Within r²SCAN, InGa7O12 (P-1) is found to have a bulk modulus K of 174 GPa.
Cs5AuBi2 (R-3m) was studied in r²SCAN, where its magnetization M equals 0.00 μ_B/atom.
Within HSE, SrSc2S4 (Pnma) is found to have a calculated direct band gap of 2.33 eV and a calculated SOC-corrected band gap of 2.32 eV.
Bi2O2Se (I4/mmm) was studied in r2SCAN, averaged at 300 K, over all directions, where its average hole effective mass equals 0.68 m_e. In experiments on it, the hole mass is 0.3 m_e (single crystal, transverse, ARPES).